DFT results

formula & symmetry & method & remark & result & measured \\
\hline
Mn3FeCo4As2 & I4/mmm & r²SCAN & - & largest atomic magnetic moment 3.85 μB; magnetisation μ0M 0.00 T; spin polarization ratio at the Fermi energy (absolute value) 0.00 %; energy change from FM to the most stable non-FM ordering -18 meV per magnetic atom & - \\
Cu₂RuBr₅ & Cm & revTPSS & the magnetic order is undecided & largest atomic magnetic moment 0.38 μB; magnetisation μ0M 0.04 T; spin polarization ratio at the Fermi energy (absolute value) 48 %; energy change from FM to the most stable non-FM ordering 0.0 meV per magnetic atom & - \\
Co₃Mn₄O₁₄ & P4₂/mnm & r2SCAN+U+rVV10 & - & largest atomic magnetic moment 2.47 μB; magnetisation μ0M 0.06 T; spin polarization ratio at the Fermi energy (absolute value) 61 % & - \\
HfMnSi & P-62m & r²SCAN & - & largest atomic magnetic moment 3.11 μB; magnetisation μ0M 0.66 T; spin polarization ratio at the Fermi energy (absolute value) 52 %; energy change from FM to the most stable non-FM ordering 81.3 meV per magnetic atom & - \\
MnPd15Se32 & P1 & r2SCAN+rVV10 & the magnetic order is undecided & largest atomic magnetic moment 4.23 μB; magnetisation μ0M 0.00 T; spin polarization ratio at the Fermi energy (absolute value) 0.00 %; energy change from FM to the most stable non-FM ordering -2 meV per magnetic atom & - \\
TiCoZn₂ & I4/mmm & r²SCAN & - & largest atomic magnetic moment 1.58 μB; magnetisation μ0M 0.00 T; spin polarization ratio at the Fermi energy (absolute value) 0.00 %; energy change from FM to the most stable non-FM ordering -219 meV per magnetic atom & - \\
Li₃Ga₄Se₈ & P-4 & r2SCAN+rVV10 & the magnetic order is undecided & largest atomic magnetic moment 0.11 μB; magnetisation μ0M 0.03 T; spin polarization ratio at the Fermi energy (absolute value) 70 % & - \\
Nb₂WRe₅N₁₂ & Cm & r²SCAN & - & largest atomic magnetic moment 0.70 μB; magnetisation μ0M 0.00 T; spin polarization ratio at the Fermi energy (absolute value) 0.00 %; energy change from FM to the most stable non-FM ordering -55 meV per magnetic atom & - \\
Zr₃V₂Sn₃N & P6₃/mcm & r²SCAN & - & largest atomic magnetic moment 1.98 μB; magnetisation μ0M 0.00 T; spin polarization ratio at the Fermi energy (absolute value) 0.00 %; energy change from FM to the most stable non-FM ordering -195 meV per magnetic atom & - \\
CuCo₇As₁₆O₄₈ & C2/m & HSE06 & the magnetic order is undecided & largest atomic magnetic moment 2.69 μB; magnetisation μ0M 0.03 T; energy change from FM to the most stable non-FM ordering -5 meV per magnetic atom & - \\
La₇Ni₈ScO₁₆(O₂)₈ & P1 & r2SCAN+U & the magnetic order is undecided & largest atomic magnetic moment 0.98 μB; energy change from FM to the most stable non-FM ordering -4 meV per magnetic atom & - \\
WCrNi2P4 & Pmmn & r²SCAN & - & largest atomic magnetic moment 1.50 μB; magnetisation μ0M 0.00 T; spin polarization ratio at the Fermi energy (absolute value) 0.00 %; energy change from FM to the most stable non-FM ordering -12.3 meV per magnetic atom & - \\
Rb₃YIrO₆ & R-3c & r²SCAN & - & largest atomic magnetic moment 1.14 μB; magnetisation μ0M 0.00 T; energy change from FM to the most stable non-FM ordering -13 meV per magnetic atom & - \\
MoGa6Al7Sb6As7O & P1 & r2SCANh & - & largest atomic magnetic moment 2.53 μB; magnetisation μ0M 0.07 T & - \\
CrRhO₃ & R3c & HSE06 & - & largest atomic magnetic moment 2.44 μB; magnetisation μ0M 0.70 T; energy change from FM to the most stable non-FM ordering 5 meV per magnetic atom & - \\
Fe₃Ru₂Si₃ & P6₃/mcm & r²SCAN & - & largest atomic magnetic moment 2.50 μB; magnetisation μ0M 0.00 T; spin polarization ratio at the Fermi energy (absolute value) 0.00 %; energy change from FM to the most stable non-FM ordering -35.4 meV per magnetic atom & - \\
La47ScNi15N & Cm & r²SCAN & the magnetic order is undecided & largest atomic magnetic moment 0.07 μB; magnetisation μ0M 0.01 T; spin polarization ratio at the Fermi energy (absolute value) 3 % & - \\
Mo₇Si₁₆AsO₄₈ & P2 & r2SCAN+U & the magnetic order is undecided & largest atomic magnetic moment 1.70 μB; magnetisation μ0M 0.04 T; energy change from FM to the most stable non-FM ordering -15 meV per magnetic atom & - \\
crichtonite-type BaMn₃Ti₁₈O₃₈ & - & r2SCAN+U & the magnetic order is undecided & largest atomic magnetic moment 4.29 μB; magnetisation μ0M 0.19 T; energy change from FM to the most stable non-FM ordering -4 meV per magnetic atom & - \\
L21 Cu₂MnAl & - & PBEsol & - & largest atomic magnetic moment 3.24 μB; magnetisation μ0M 0.80 T; spin polarization ratio at the Fermi energy (absolute value) 3 %; energy change from FM to the most stable non-FM ordering 119 meV per magnetic atom & ordered moment = 3.7 μB (for Mn, 77 K, neutron diffraction), saturation magnetisation = 0.912 T (0 K) \\
Ca₇Cu₈ZnO₁₆ & Pmm2 & HSE06 & - & largest atomic magnetic moment 0.71 μB; magnetisation μ0M 0.24 T & - \\
Al₂TiS₄ & P-3m1 & r2SCAN+rVV10 & the magnetic order is undecided & largest atomic magnetic moment 1.18 μB; magnetisation μ0M 0.00 T; spin polarization ratio at the Fermi energy (absolute value) 0.00 % & - \\
double perovskite Sr₂CeIrO₆ & - & r2SCAN+U & - & largest atomic magnetic moment 0.48 μB; magnetisation μ0M 0.08 T; spin polarization ratio at the Fermi energy (absolute value) 100 %; energy change from FM to the most stable non-FM ordering 5 meV per magnetic atom & - \\
TlAl₇Cr₇SnSb₈O₄₈ & P1 & r2SCAN+U & the magnetic order is undecided & largest atomic magnetic moment 1.78 μB; magnetisation μ0M 0.22 T; energy change from FM to the most stable non-FM ordering 0.0 meV per magnetic atom & - \\